| Formula | Space group | System | Theory | Remark | Calculated electronic band gap [eV] | observed |
|---|---|---|---|---|---|---|
| tetragonal Ga2Se2Te | I41md, #109 | uniaxially strained by -3% along [001] | HSE06 | - | 2.62 | - |
| Ir5Au | P4/mmm | - | SG4 | - | 0.00 | - |
| In6P2As3Sb | P-4m2 | - | HISS | - | 0.84 | - |
| rhombohedral Cs2InBiI6 (cesium indium bismuth iodide) | R-3, #148 | - | revM06 | - | 2.46 | - |
| orthorhombic Ga5AlN6 (gallium aluminum nitride) | Cmmm, #65 | (001) in-plane biaxial strain of +2% | HISS | - | 2.40 | - |
| rhombohedral CsAuF6 (cesium gold fluoride) | R-3m, #166 | (0001) in-plane biaxial strain of +1% | SCAN+rVV10 | - | 2.96 | - |
| In5Ga3As8 | R3m | on the lattice of In5Ga3P8 | PBEsol | doubtful: the gap is so narrow that the bands may be crossed or inverted | 0.13 | - |
| rhombohedral Ga3AlBP5 | R3m, #160 | uniaxially strained by -1.5% along [11-20] | HSE06 | - | 1.51 | - |
| orthorhombic ZrSi2CGe2 | Imm2, #44 | (100) in-plane biaxial strain of +1.5% | r2SCAN | - | 0.00 | - |
| orthorhombic BaSrSnS4 (barium strontium tin sulfide) | Ama2, #40 | - | r2SCAN+SOC | - | 3.02 | - |
| tetragonal CdSe (cadmium selenide) | P42/mnm, #136 | in the unit cell of CdS | LDA | - | 1.13 | unstrained CdSe (P63mc): band gap = 1.7 eV (bulk) |
| hexagonal GaAl2N3 (gallium aluminum nitride) | P63mc, #186 | under an applied pressure of 4 GPa | PBEsol | - | 3.31 | GaAl2N3 (alloy, P63mc): band gap = 4.87 eV (film, optical transmittance and reflectance) |